Simulation summary

DFT-PBE gives Ga₃Al₃AsP₅ in P1 (at 2 GPa) a longest distance from Al to its first shell of neighbours of 2.438 Å and a change in volume of -2.432 %.
DFT (LDA) gives a two-dimensional structure of SnGeS₂Se₂ (remark: doubtful) an ionization energy of 6.40 eV.
PBE+D3(BJ) predicts that SbI3Cl8 in P-1 (remark: doubtful) has a mean electron mass of 2.72 m_e.
PBE+D3(BJ) gives CrI2 in P21 (+4.5% biaxial strain in the (010) plane) (remark: doubtful) a hole mass (harmonic mean over directions) of 1.976 m_e.
DFT-PBE predicts that Pb₈S₂Se₃Te₃ in Pmm2 (+2% [001] uniaxial strain) (remark: doubtful) has a hole mass (harmonic mean over directions) of 0.347 m_e.
Experiment gives W (Im-3m) a bulk modulus of 300 GPa (bcc, single crystal, 298 K, derived from measured single-crystal elastic constants). DFT (LDA) gives tungsten a bulk modulus of 340 GPa.
When GaSb (P63mc) is measured, the band gap is 0.84 eV (nanostructure, monochromated valence EELS onset). DFT-PBEsol gives wurtzite gallium antimonide in P6₃mc (remark: doubtful: the gap is so narrow that the bands may be crossed or inverted) a theoretical smallest direct gap of 0.039 eV.
MACE-MPA-0 (machine-learned potential) gives CaGa₂ZrO₆ in R32 (remark: without LO-TO splitting) a top optical phonon of 698 cm-1.
DFT (r2SCAN) predicts that Mn3RhN in Pm-3m (remark: doubtful) has a volume of 10.3 Å³/atom.
PET-OMat-S (machine-learned potential) gives MgMnSb₂ in P4/nmm (remark: without LO-TO splitting) a top optical phonon of 199 cm-1.
DFT (LDA) predicts that PbSi₃C₂Ge₂ in P3m1 (remark: doubtful: it includes the strain energy of another functional's geometry) has an energy of formation of 0.16 eV/atom.
DFT-PBE predicts that BaSr₂Hf₃O₉ in P4/mmm (remark: doubtful: it includes the strain energy of another functional's geometry) has an energy of formation of -3.30 eV/atom.
DFT (LDA) gives a two-dimensional structure of ScSbSeTe₂ (both in-plane lattice constants changed by +4%) an energy relative to the unstrained cell of 22.57 meV/atom and a mean in-plane stress, positive in tension of 3.054 N/m.
DFT (LDA) gives a sheet of Sb2S3 an ionization energy of 5.95 eV.
PET-OMAD-S (machine-learned potential) gives MgZnO₂ in P6̄m2 (-0.5% biaxial strain parallel to (101̄0)) a volume of 11.1 Å³/atom.
When IrS2 (Pnma) is measured, the volume is 16.54 Å³/atom (diffraction). PBE+D3(BJ) gives iridium disulfide in Pa3̄ a volume of 15.3 Å³/atom.
PET-OMat-S (machine-learned potential) predicts that WMoNi2 in Pmm2 has a volume of 13.2 Å³/atom.
DFT-PBEsol predicts that GaAl2P3 in P3m1 has an energy of formation of -0.52 eV/atom.
optB88-vdW gives RhPd₂Ni in Pmm2 a net moment of 0.42 μB/atom.
DFT (r2SCAN) predicts that molybdenum monoarsenide in I4₁md has an energy of formation of -0.24 eV/atom.
DFT-PBE predicts that Pb₂HfTiO₆ in P4mm (+0.75% biaxial strain parallel to (100)) has a lowest optical phonon at the zone centre (negative if imaginary) of 40.41 cm⁻¹, a mean electronic relative permittivity of 6.206 and a long-wavelength refractive index (mean over directions) of 2.491.
MACE-MPA-0 (machine-learned potential) gives Nb₆InPb in Pm3̄ a bulk modulus of 124 GPa.
DFT-PBEsol predicts that NiCdGe8 in C222 has a density of states within about 0.2 eV of the Fermi level of 0.392 states/eV per atom.
MACE-MPA-0 (machine-learned potential) predicts that PbMgS₂ in R3̄m has a lowest optical phonon at the zone centre (negative if imaginary) of 62.04 cm⁻¹.